Compound  Symmetry  System  Method  Remark  Formation energy from the elements [eV/atom]  measured
SrCaMoO4  I4mm  -  DFT (PBE)  -  -2.49  -
In2GaAlS6  R3  50% unlike-species pairs, R3 ordering  PET-OMat-S (machine-learned potential)  -  -0.61  -
W2TeO9  Cmmm  -  DFT (PBE)  -  -1.68  -
PtAl2  P-3m1  -  revPBE  -  -0.53  PtAl2 (Fm-3m): formation enthalpy -252 kJ/mol, or -0.8706 eV/atom (quoted from the de Boer and Pretorius compilations)
Mo3Sb2  R-3m  -  r2SCAN meta-GGA  -  0.11  -
Sc2Sb2SeTe5  Cm  -  PBE+D3(BJ)  -  -0.69  -
YReMn11  Imm2  -  DFT (PBE)  -  -0.02  -
LuCuSSe  I41md  -  r2SCAN meta-GGA  -  -1.33  -
BaMgF4  Pmn21  -  DFT (PBE)  -  -3.51  -
Sc3NTe3  P-62m  -  DFT-LDA  doubtful: it includes the strain energy of another functional's geometry  -1.30  -
cubic spinel ZnIn2O4  -  -  DFT (PBEsol)  -  -1.60  -
Pb2BiAsO6  P4/mmm  -  r2SCAN meta-GGA  doubtful: it includes the strain energy of another functional's geometry  -1.07  -
WMoSSe3  P3m1  -  r2SCAN+rVV10  doubtful: it includes the strain energy of another functional's geometry  -0.74  -
MnCoNiGe  F-43m  -  DFT (PBE)  -  -0.18  -
tetragonal BaPbO3  I4/mcm  -  r2SCAN meta-GGA  doubtful: it includes the strain energy of another functional's geometry  -1.96  -
ZnSiAs2  R3m  -  PET-OMat-S (machine-learned potential)  -  -0.10  ZnSiAs2 (I-42d): formation enthalpy -92.9 kJ/mol
LaLuSc2O6  P4/mmm  -  r2SCAN meta-GGA  -  -3.46  -
NbWS3Te  P3m1  -  MACE-MPA-0 (machine-learned potential)  doubtful: it includes the strain energy of another functional's geometry  -0.72  -
AlSiGeNbO8  I-4m2  -  MACE-MPA-0 (machine-learned potential)  -  -2.45  -
Cu2AlGaO4  P-31m  -  PBE+D3  doubtful: it includes the strain energy of another functional's geometry  -1.73  -
WMoO5  I4mm  -  DFT (PBE)  -  -1.90  -
YLuO3  R-3c  -  SevenNet-0 (machine-learned potential)  -  -3.49  -
SrZrPd4Al4  P4mm  -  rev-vdW-DF2  doubtful: it includes the strain energy of another functional's geometry  -0.68  -
rock-salt HfC  Fm-3m  -  DFT (PBEsol)  -  -1.00  formation enthalpy -55 kcal/mol (cubic face-centered)
In3GaSb2As2  Pmm2  -  PET-MAD-S 1.6 (machine-learned potential)  -  -0.28  -
Mn3Co2RuGe6  Cmmm  -  DFT (PBEsol)  -  -0.17  -
InSb  P4/mmm  initial structure: P4/mmm  SCAN  doubtful: it includes the strain energy of another functional's geometry  0.12  InSb (F-43m): formation enthalpy -7.44 kcal/mol (298 K)
NbTaC2  P-6m2  -  PET-OMat-S (machine-learned potential)  -  -0.41  -
GeC  P63/mmc  -  PBE+D3(BJ)  -  0.85  -
Fe2PdNi  P3m1  -  DFT (PBEsol)  -  0.09  -
TiTaRu2  P2/m  -  DFT (PBEsol)  doubtful: it includes the strain energy of another functional's geometry  -0.15  -
Li2ZnGeO4  C2/m  -  SevenNet-l3i5 (machine-learned potential)  -  -1.76  -